Compound & Symmetry & Case & expt. & Functional & Remark & Result \\
\hline
tetragonal UIr₂Si₂ & #129 & - & volume 16.25 Å³/atom (diffraction) & PBEsol & not the ground state & V/N 16.2 Å^3/atom \\
ZrGeO4 & I41/a & - & volume 10.41 Å³/atom (diffraction) & rigid-ion Morse (force field) & - & V/N 10.5 Å^3/atom \\
orthorhombic gallium vanadate & #30 & - & - & HSE06 & - & calculated band gap E_g 3.56 eV \\
rhombohedral CaPd₄In₂Sn & #166 & - & - & r²SCAN & - & C33 135.0 GPa; C44 20.65 GPa; Voigt-Reuss-Hill Poisson ratio ν_VRH 0.373; longitudinal wave velocity of the polycrystalline aggregate 3.908 km s⁻¹; polycrystalline transverse sound velocity 1.759 km s⁻¹; Debye characteristic temperature from elastic data 223.5 K \\
chalcopyrite CdGeP2 & I-42d & - & band gap 1.8 eV & HSE06 & - & calculated smallest direct gap 1.706 eV \\
trigonal Hf₂Ni₃CuAl₂ & #156 & under 9 GPa & - & r²SCAN & - & V/N 13.6 Å^3/atom \\
trigonal PdNi₆Ag₂In₃ & #156 & - & - & PBEsol & - & calculated density 9.968 g/cm³; ⟨d_NN⟩ 2.516 angstrom; cell parameter a 4.251 angstrom; c-axis length 10.85 angstrom; average nearest-neighbor distance at the 14-coordinate Ag site 2.878 angstrom \\
In2Si2O7 & P21/m & -0.75% uniaxial strain along [100] & - & PBEsol & - & calculated smallest direct gap 2.515 eV \\
orthorhombic hafnium silicate & #65 & under biaxial strain of +2.4% in the (010) plane & unstrained HfSiO4 (hafnon, I41/amd): density 6.976 g/cm³ (X-ray) & HSE06 & - & cell parameter a 6.447 angstrom; length of lattice vector b 6.469 angstrom; c-axis length 3.016 angstrom; calculated density 7.144 g/cm³; ⟨d_NN⟩ 1.881 angstrom; min. Hf–1NN distance 2.069 angstrom \\
tetragonal cesium tetrabromomanganate(II) & #139 & - & - & LDA & not the ground state; doubtful: it includes the strain energy of another functional's geometry & heat of formation -1.52 eV/atom \\
rhombohedral Fe₆Si & #166 & under 2.5 GPa & - & PBEsol & - & cell parameter a 3.904 angstrom; c-axis length 16.90 angstrom; calculated density 8.109 g/cm³; ⟨d_NN⟩ 2.383 angstrom; min. Fe–1NN distance 2.379 angstrom; maximum first-shell Fe–neighbour separation r_max 2.444 angstrom \\
trigonal Co₂AlGa₂ & #164 & using the Co₂AlSi₂ cell parameters & - & r²SCAN & - & ⟨d_NN⟩ 2.299 angstrom; average nearest-neighbor distance at the 11-coordinate Ga site 2.554 angstrom \\
CaMgZn2Se4 & Imm2 & - & - & vdW-DF3-opt1 & doubtful: it includes the strain energy of another functional's geometry & energy relative to the Amm2 ordering 3.687 meV per atom \\
Ga2SbAs & P-6m2 & on the lattice of Al2SbAs & unstrained GaAs0.5Sb0.5 (alloy, F-43m): band gap 0.81 eV & HSE06 & - & calculated band gap E_g 0.00 eV \\
monoclinic Ca₂Pd₂TeSeO₁₂ & #5 & - & - & r²SCAN+rVV10 & doubtful & harmonic average of the effective mass of holes over crystal directions 4.745 m0 \\
cubic Co₇Ni & #225 & - & - & BEEF-vdW & - & calculated band gap E_g 0.00 eV \\
W3Co2Al3 & P-62m & - & - & r²SCAN & - & DOS near E_F (about ±0.2 eV) 0.584 states/eV per atom; G_H 69.17 GPa; E_Hill 186.8 GPa; C11 252.4 GPa; C12 172.3 GPa; C13 157.4 GPa \\
rhombohedral ScFeO₃ & #167 & - & - & rSCAN & doubtful: it includes the strain energy of another functional's geometry & heat of formation -2.57 eV/atom \\
triclinic C₈H₁₀INO & #2 & - & - & GW (G0W0 from r²SCAN) & - & calculated band gap E_g 4.82 eV \\
pyrite-type tin dioxide & - & shear strain of +2.25% between the [110] and [001] directions & unstrained SnO2 (rutile, P42/mnm): band gap 3.8 eV (powder, UV-vis-NIR diffuse reflectance) & HSE06 & - & calculated band gap E_g 2.62 eV \\
Cd2Hg2S3Se & Pm & -1.5% biaxial strain in the (010) plane & - & HSE06 & - & maximum first-shell Cd–neighbour separation r_max 2.637 angstrom; perpendicular strain ε_⊥ along the (010) normal 1.480 % \\
caesium oxide & - & two-dimensional (2D) nanosheet & - & HSE06 & - & electron affinity χ 1.09 eV \\
CsCl-type SrTe & Pm-3m & at 2 GPa & SrTe (Fm-3m) at ambient pressure: smallest direct gap 3.6 eV (optical spectroscopy) & M06-SX & - & calculated smallest direct gap 0.989 eV; harmonic average of the effective mass of holes over crystal directions 0.260 m0; median optical transition energy 5.599 eV \\
hexagonal BaTaAs₂ & #194 & - & - & LDA & - & DOS near E_F (about ±0.2 eV) 0.517 states/eV per atom \\